Compound; Space group; System; Method; Remark; Result; observed
Sr3Ag; Pm-3m; -; DFT (PBEsol); -; bulk modulus B_0 17 GPa; -
tetragonal Ca2SeS; P4/mmm, tetragonal; -; DFT-LDA; -; "harmonic mean of the directional hole effective masses 0.393 m_e; polycrystalline shear modulus in the Voigt-Reuss-Hill approximation 41.26 GPa; Young's modulus (Voigt–Reuss–Hill average) 101.3 GPa; highest Gamma-point phonon wavenumber of the calculated cell 235.9 1/cm; excess enthalpy over a mechanical mixture of Fm-3m CaS and Fm-3m CaSe 16.55 meV per atom; Poisson's ratio (Voigt–Reuss–Hill average) 0.228"; -
rock salt ScAs; Fm-3m, cubic; +2.4% equibiaxial strain in (001), other strain components zero; r2SCAN meta-GGA; -; "ρλ figure of merit for c-axis transport 57.30 10⁻¹⁶ Ω m²; E_strained − E_unstrained 16.29 meV per atom; direction-averaged in-plane stress σ_ip (positive for tension) 4.945 GPa"; -
InAlN2; I-42d; -; DFT (PBEsol); -; bulk modulus B_0 167 GPa; -
cubic intermetallic LaZn; Pm-3m, cubic; -; r2SCAN meta-GGA; -; "average DOS within approximately ±0.2 eV of the Fermi level 1.004 states/eV per atom; average electron speed at the Fermi level 4.113 10⁵ m/s"; -
trigonal MgCdS2 (magnesium cadmium sulfide); P3m1, trigonal; uniaxial strain ∥ [0001]: -1.5%; PBE+D3(BJ); -; volume 23 Å^3/atom; -
rhombohedral ScGaN2 (scandium gallium nitride); R-3m, rhombohedral; same cell size and shape as ScInN2; r2SCAN+rVV10; -; calculated band-gap energy 1.8 eV; -
K2PtCl6-type Rb2WCl6; -; -; DFT (PBEsol); without LO-TO splitting; top zone-centre optical mode 349 1/cm; highest zone-centre phonon = 348 cm⁻¹ (powder, Raman)
BeZnS2; R3m; +0.5% uniaxial strain along [0001]; PET-MAD-S 1.6 (machine-learned potential); -; "mean phonon thermal conductivity κ_ph at a temperature of 300 K 28.38 W/(m·K); κ_ph(300 K) perpendicular to the c axis 30.31 W/(m·K); c-axis lattice thermal conductivity at 300 K 24.51 W/(m·K); directionally averaged lattice thermal conductivity at 300 K without isotope scattering 30.64 W/(m·K)"; -
hexagonal K3Sb; -; -; PET-OMAD-S (machine-learned potential); -; "c44 4.50 GPa; Poisson's ratio (Voigt–Reuss–Hill average) 0.277; aggregate compressional wave velocity V_P 2.966 km/s; aggregate shear-wave velocity V_S 1.647 km/s; Debye temperature from elastic constants 157.5 K"; -
tetragonal CsAuI3 perovskite; -; -; r2SCAN+D4; -; effective mass of electrons 0.15 m_e; -
tetragonal Sc2GaN3 (scandium gallium nitride); I4/mmm, tetragonal; uniaxial strain ∥ [001]: -4.5%; DFT (PBEsol); -; volume 10 Å^3/atom; -
VRuSi; F-43m; -; PET-OMAD-S (machine-learned potential); -; "polycrystalline shear modulus in the Voigt-Reuss-Hill approximation 39.07 GPa; Young's modulus (Voigt–Reuss–Hill average) 110.1 GPa; c11 242.0 GPa; c12 181.3 GPa; c44 46.26 GPa; Poisson's ratio (Voigt–Reuss–Hill average) 0.409"; -
NbAs; I41md; at 5 GPa; DFT (PBEsol); -; volume 17 Å^3/atom; NbAs (I41md) at ambient pressure: volume = 17.39 Å³/atom (diffraction)
hexagonal TaNbB2 (tantalum niobium boride); P-6m2, hexagonal; same cell size and shape as TaNbC2; rSCAN; -; average DOS within approximately ±0.2 eV of the Fermi level 0.131 states/eV per atom; -
trigonal Hf2TaC2N; P-3m1, trigonal; -; r2SCAN meta-GGA; -; volume 12 Å^3/atom; -